Calculated properties

Zr₂Fe₂Zn [Immm] by r2SCAN -> θCW 393 K
MnF₄ [Cmce] by r2SCAN+U+rVV10 -> θCW -36 K [measured: MnF4 (amorphous): Curie-Weiss temperature -10 K (90 to 295 K, magnetic susceptibility)]
CsLiTcI₆ [P312] by r2SCAN+rVV10 -> θCW -27 K
CsSrMoF₆ [Imma] by r2SCAN+U -> θCW 12 K
Fe4OF7 [Cmc21] by r2SCAN+U -> θCW -381 K, magnon bandwidth W 51 meV
C4H6MnN6O3 [P21/c] by r2SCAN+rVV10 -> θCW -11 K
CaMn₃(CO₃)₄ [R32] by r2SCAN+U -> θCW -17 K
CsFeI₄ [P2₁/c] by r2SCAN+U+rVV10 -> θCW -105 K
SrCu₂(BO₃)₂ [I4/mcm] by r2SCAN+U -> θCW -67 K
AgCrF4 [P21/c] by r2SCAN+U -> θCW 1.2 K
Sc₃Zr₃FeTe₂ [P6̄2m] by r2SCAN (remark: With all its spins parallel, the crystal lies 32 meV per spin above this order in r2SCAN, which is far more than in the model. So its spins don't follow the model, and none of these values can be relied on) -> θCW 509 K
Ti₅NiPd₄ [P4/mmm] by r2SCAN -> θCW 239 K
delafossite AgFeO2 [R-3m] by r2SCAN+U -> θCW -56 K [measured: Curie-Weiss temperature -139 K (from the magnetic susceptibility, on a polycrystal)]
CaYCr2O8 [F222] by r2SCAN+U -> θCW 14 K
Sc₂ZrZn₃ [P4/mmm] by r2SCAN -> θCW 47 K
TlTi₅Se₈ [C2/m] by r2SCAN -> θCW 370 K
Na2CrH2F8 [C2/m] by r2SCAN+U -> θCW 0.56 K
Gd(TeO₃)F [P2₁/m] by r2SCAN -> θCW -0.32 K
Li₅Ni₃Mn₂O₁₀ [P1̄] by r2SCAN+U -> θCW 91 K
ordered Cs₀.₅Na₀.₅RuO₄ [C2/m] by r2SCAN -> θCW -17 K
MgCoGe [P4/nmm] by r2SCAN (remark: With all its spins parallel, the crystal lies 0.62 meV per spin above this order in r2SCAN, which is far less than in the model. So its spins don't follow the model, and none of these values can be relied on) -> θCW -161 K
Na₃TiP₃O₉N [P1] by r2SCAN+U -> θCW 2.1 K
Tl2NiCl5 [P4/mmm] by r2SCAN+U+rVV10 -> θCW -304 K
YCr₃O₉ [P1] by r2SCAN -> θCW -216 K